First-principles data

When Co3Au5 (space group P4mm) is calculated with DFT (PBE), the formation enthalpy is 0.13 eV/atom.
When thortveitite-type magnesium diarsenate (under uniaxial strain of +2% in the [100] direction) is calculated with HSE06@PBE, the calculated minimum direct energy gap is 4.907 eV.
When silicon(IV) selenide (space group P42/mnm, No. 136) is calculated with DFT (PBEsol), the volume is 20.9 A^3/atom. In the lab, SiSe2 (Ibam) shows a volume of 28.28 Å³/atom (diffraction).
We ran DFT-LDA on dirubidium telluride (space group Fm-3m, No. 225) and found that its shear modulus (VRH average) is 5.84 GPa, its Hill Young's modulus EH is 15.52 GPa, its elastic tensor component C11 is 23.31 GPa, its elastic tensor component C12 is 10.99 GPa and its elastic tensor component C44 is 5.63 GPa.
When Sr2ZrTiO6 (space group P4/mmm) (at 6 GPa) is calculated with DFT (PBE), the electron band mass is 0.60 m_0.
When CrFe2Co2Ni7 (space group P-4m2) is calculated with MEAM (force field), the elastic tensor component C44 is 99.26 GPa, the Poisson's ratio (Voigt–Reuss–Hill average) is 0.311, the longitudinal wave speed cL in a polycrystal is 5.920 km/s, the shear sound speed (polycrystalline) is 3.103 km/s and the Debye temperature (elastic) is 461.6 K.
When ordered InP0.75As0.25 (space group R3m, No. 160) is calculated with DFT (PBEsol), the cell parameter a is 4.194 angstrom, the c is 41.10 angstrom, the mass density is 4.990 g cm⁻³, the mean distance to the closest neighbouring atom is 2.555 angstrom, the distance from arsenic to the closest atom in its first coordination shell is 2.599 angstrom and the largest As–ligand distance in the first coordination shell is 2.629 angstrom.
When ZrO2 (space group P42/nmc) is calculated with DFT (PBE), the orientationally averaged electronic relative permittivity εr,∞ is 5.519, the long-wavelength refractive index n∞ averaged over polarisation directions is 2.349 and the ne − no is -0.127. When it is measured, the electronic permittivity is 4.9 (tetragonal, orientation average). When ZrO2 (baddeleyite, P21/c) is measured, the size of the birefringence is 0.07 (single crystal, at 589 nm). When ZrO2 (tetragonal, P42/nmc) is measured, the refractive index is 2.05 (film, visible region, approximate).
When Hf2ZrSSe5 (space group P3m1, No. 156) (biaxially strained by +1.6% in the (0001) plane) is calculated with PBE+D3(BJ), the calculated minimum direct energy gap is 0.820 eV.
We ran DFT (PBEsol) on ordered Zr0.8Ti0.2O2 (space group R-3m, No. 166) and found that its cell parameter a is 3.558 angstrom, its c is 43.02 angstrom, its mass density is 6.048 g cm⁻³ and its mean distance to the closest neighbouring atom is 2.137 angstrom.
When D022 niobium trialuminide is calculated with PET-OMAD-S (machine-learned potential), the wavenumber of the lowest-lying optical phonon at the Brillouin zone centre (negative if imaginary) is 176.9 cm-1.
When LiSbZr2O6 (space group P4/mmm, No. 123) is calculated with SevenNet-0 (machine-learned potential) (remark: without LO-TO splitting), the top zone-centre optical mode is 763 cm-1.
When Zn5SSe2Te2 (space group Imm2, No. 44) is calculated with DFT (PBEsol), the electron band mass is 0.10 m_0.
When ordered Sn0.5Ge0.5S (space group Pmn21, No. 31) is calculated with DFT (PBEsol), the calculated electronic band gap is 0.67 eV.
We ran DFT-LDA on CoIrGeSi (space group Pmn21, No. 31) and found that its mass density is 10.99 g cm⁻³, its mean distance to the closest neighbouring atom is 2.332 angstrom, its cell parameter a is 3.206 angstrom, its b is 5.405 angstrom, its c is 6.136 angstrom and its ⟨dNN⟩ (Ir site, 10-fold coordination) is 2.598 angstrom.
When full-Heusler Co2FeSn is calculated with DFT-LDA (remark: doubtful: the average over energy may be far from the value at the Fermi level itself, and can even change the other way), the electronic density of states near the Fermi level (within about 0.2 eV) is 1.565 states/eV per atom, the Fermi velocity averaged over the Fermi surface is 1.746 10⁵ m/s and the spin polarisation near the Fermi level is -74.28 %.
We ran DFT (PBEsol) on gallium orthoniobate (space group P-4m2, No. 115) (remark: doubtful) and found that its electron band mass is 0.70 m_0.
When delafossite silver nickel oxide (space group R-3m, No. 166) (under uniaxial strain of -0.8% in the [11-20] direction) is calculated with DFT (PBE), the cell parameter a is 2.967 angstrom, the c is 18.51 angstrom, the mass density is 7.059 g cm⁻³, the mean distance to the closest neighbouring atom is 1.995 angstrom, the distance from nickel to the closest atom in its first coordination shell is 1.955 angstrom and the largest Ni–ligand distance in the first coordination shell is 1.982 angstrom. When unstrained AgNiO2 (R-3m) is measured, a = 2.939, c = 18.37 Å (diffraction).
When tantalum(IV) telluride (space group P63/mmc, No. 194) is calculated with vdW-DF-C09, the wavenumber of the lowest-lying optical phonon at the Brillouin zone centre (negative if imaginary) is 29.90 cm-1.
We ran DFT (PBE) on face-centered cubic elemental ruthenium and found that its bulk modulus is 306 GPa. Measurements on Ru (P63/mmc) find a bulk modulus of 321 GPa.
We ran DFT (PBE) on BaCa2PbO (space group P4/mmm, No. 123) and found that its wavenumber of the lowest-lying optical phonon at the Brillouin zone centre (negative if imaginary) is 42.77 cm-1.
When MgZnSi2O6 (space group Cm, No. 8) (+2% [010] uniaxial strain, lateral dimensions fixed) is calculated with rigid-ion Morse (force field), the E_strain is 4.355 meV per atom and the σ_uniaxial (tensile > 0) is 6.792 GPa.
We ran DFT (PBEsol) on Sc2GaN3 (space group P3m1) (on the lattice of In2GaN3) and found that its mean distance to the closest neighbouring atom is 2.057 angstrom and its ⟨dNN⟩ (Sc site, 4-fold coordination) is 2.114 angstrom.
When PdPtAsI (space group P3m1, No. 156) is calculated with DFT (PBEsol), the electronic density of states near the Fermi level (within about 0.2 eV) is 0.508 states/eV per atom and the Fermi velocity averaged over the Fermi surface is 4.078 10⁵ m/s.
When Mg4ZrSnO8 (space group P2/m, No. 10) (biaxially strained by +3% in the (001) plane) is calculated with HSE06@PBE, the calculated electronic band gap is 4.90 eV.
We ran DFT (r2SCAN) on Hf4WC5 (space group R-3m, No. 166) and found that its electronic density of states near the Fermi level (within about 0.2 eV) is 0.178 states/eV per atom.
When Ni3Ru2Al3 (space group Pmm2, No. 25) is calculated with DFT (PBE), the volume is 12.7 A^3/atom.
We ran DFT (PBEsol) on Ta3CN2 (space group Pmm2) and found that its calculated electronic band gap is 0.00 eV.
We ran DFT (PBEsol) on HfZn2 (space group Fd-3m, No. 227) (fixed HfCo2 cell) and found that its longitudinal wave speed cL in a polycrystal is 5.645 km/s, its shear sound speed (polycrystalline) is 2.898 km/s and its Debye temperature (elastic) is 411.7 K. Measurements on unstrained HfZn2 (cubic Laves, MgCu2 type, Fd-3m) find a Debye temperature of 289 K (calorimetric, low-temperature heat capacity).
When iron(III) phosphide (space group Pnma, No. 62) (fixed FeAs cell) is calculated with DFT-LDA (remark: doubtful: the average over energy may be far from the value at the Fermi level itself, and can even change the other way), the electronic density of states near the Fermi level (within about 0.4 eV) is 0.587 states/eV per atom.
We ran DFT (PBE) on MgZn3Sn2Si2N8 (space group C2, No. 5) (+2.4% [100] uniaxial strain, lateral dimensions fixed) and found that its harmonic average of the effective mass of holes over crystal directions is 1.234 m_0, its E_strain is 5.685 meV per atom and its σ_uniaxial (tensile > 0) is 6.264 GPa.
When PbRu3O8 (space group C2/m, No. 12) is calculated with GFN1-xTB (tight binding), the wavenumber of the lowest-lying optical phonon at the Brillouin zone centre (negative if imaginary) is -84.32 cm-1.